First-principles data

Crystal & Symmetry & System & Theory & Remark & Result & measured \\
\hline
silicon arsenide (SiAs) & - & neutral point defect Vac$_{Si}$ (site 3 of 3) in a sheet, supercell of 36 atoms & r2SCAN+D4 & - & theoretical widest gap near the Fermi level 0.911 eV; theoretical gap between filled and empty levels 0.516 eV & - \\
Ir$_3$S$_2$ & R32, no. 155 & - & DFT (r2SCAN) & - & volume 16.0 Å³/atom & - \\
FeHf$_4$Zn & P4/mmm, no. 123 & - & r2SCAN+rVV10 & doubtful: a missing or small moment may come from starting with too little spin, or none & volume 18.2 Å³/atom & - \\
Ba$_3$Cu$_2$Rb$_2$S$_{10}$Sb$_2$ & P-1, no. 2 & point defect As$_{S}$ (next to 1 Sb), 1/20 substitution & hybrid DFT (HSE06) & - & lattice constant a 7.442 Å; lattice constant b 8.927 Å; lattice constant c 9.404 Å; mean distance from the doped site to its nearest neighbour 2.563 Å; change in volume per atom 1.670 % & - \\
C$_3$Nb$_3$TaV$_2$ & P3m1, no. 156 & neutral point defect Va$_{C}$ (next to 3 Ta and 3 V), 36-atom supercell, elemental reference states & hybrid DFT (HSE06) & doubtful: it includes the strain energy of another functional's geometry & defect formation energy 3.32 eV & - \\
CaSr$_4$Zn & P4/mmm, no. 123 & - & WC & doubtful: it includes the strain energy of another functional's geometry & energy of formation -0.04 eV/atom & - \\
Cs$_3$H$_5$Mn & I4/mcm, no. 140 & - & hybrid DFT (HSE06) & - & theoretical widest gap near the Fermi level 3.301 eV; theoretical gap between filled and empty levels 3.301 eV; largest spin moment on one atom 3.846 μB & - \\
Y3PdAl3Si2 & P-62m & - & DFT-PBEsol & - & energy of formation -0.85 eV/atom & - \\
CoLaP$_2$Pd & - & (110) surface slab, ~8 Å thick ({100} of the parent tetragonal lattice) & hybrid DFT (HSE06) & - & density of states within about 0.2 eV of the Fermi level 0.421 states/eV per atom & - \\
zinc-blende lithium bromide & - & - & hybrid DFT (HSE06) & - & theoretical widest gap near the Fermi level 6.199 eV; theoretical gap between filled and empty levels 6.199 eV & LiBr (Fm-3m): band gap 7.9 eV \\
Al$_5$Co$_2$ & P6$_3$/mmc, no. 194 & point defect Cu$_{Co}$ (6-fold site), 1/8 substitution & AM05 & - & density of states within about 0.4 eV of the Fermi level 0.307 states/eV per atom & - \\
Hf$_2$N$_5$Zr$_3$ & I4/mmm, no. 139 & neutral point defect Vac$_{Hf}$, supercell of 50 atoms & DFT-PBEsol & - & density of states within about 0.4 eV of the Fermi level 0.264 states/eV per atom & - \\
Hf$_2$N$_3$Ti$_2$ (001) surface & C2/m, no. 12 & slab thickness = 15.2 Å & optB88-vdW & doubtful: it includes the strain energy of another functional's geometry & surface energy 2.35 J/m2 & - \\
Ge$_2$PdY (010) surface & P2$_1$/m, no. 11 & slab thickness = 8.5 Å & r2SCAN+D3(BJ)-ATM & - & density of states within about 0.2 eV of the Fermi level 0.451 states/eV per atom & - \\
InAl4P4As & Imm2 & neutral P vacancy (site 2 of 4), 30-atom cell & DFT (LDA) & doubtful & net spin moment of the cell 0.160 μB; largest spin moment on one atom 0.011 μB & - \\
MoTlOCl4 & C2 & - & r2SCAN+rVV10 & - & net moment 0.14 μB/atom & - \\
potassium tantalate (KTaO$_3$) & C2/c, no. 15 & - & HISS & - & theoretical band gap 5.76 eV & KTaO3 (perovskite, Pm-3m): band gap 3.5 eV \\
H$_6$KRuY & F-43m, no. 216 & neutral point defect Y$_{Ru}$, supercell of 72 atoms & hybrid DFT (HSE06) & - & mean outward shift of the defect site's first shell of neighbours 0.209 Å; largest shift of a host atom 0.922 Å & - \\
O$_4$ScVZn & Imma, no. 74 & neutral point defect Va$_{Sc}$, 28-atom supercell, elemental reference states & DFT (r2SCAN) & - & defect formation energy 6.55 eV & - \\
Pd$_3$Sc$_2$Y & P4/mmm, no. 123 & - & r2SCAN+SOC & doubtful: it includes the strain energy of another functional's geometry & energy of formation -0.91 eV/atom & - \\
Fe$_7$Ni$_3$ & - & (100) surface slab, slab thickness ca. 13 Å, Miller indices {110} in the underlying cubic lattice, Co substitution at the outermost Fe positions & hybrid DFT (HSE06) & - & net moment 2.20 μB/atom & - \\
Cd$_4$HgS$_7$Zn$_2$ & Cm, no. 8 & point defect P$_{S}$ (site 3 of 7), 1/21 substitution & hybrid DFT (HSE06) & doubtful: it includes the strain energy of another functional's geometry & substitution energy 2.98 eV & - \\
Ruddlesden–Popper Sr3Ti2O7 & I4/mmm & - & B1WC & - & theoretical widest gap near the Fermi level 3.246 eV; theoretical gap between filled and empty levels 3.246 eV & band gap 3.44 eV (powder, 295 K, diffuse reflectance) \\
AlGa$_6$N$_7$ & Cm, no. 8 & neutral point defect Vac$_{N}$ (site 3 of 7), supercell of 28 atoms & DFT-PBEsol & doubtful & theoretical widest gap near the Fermi level 1.878 eV & - \\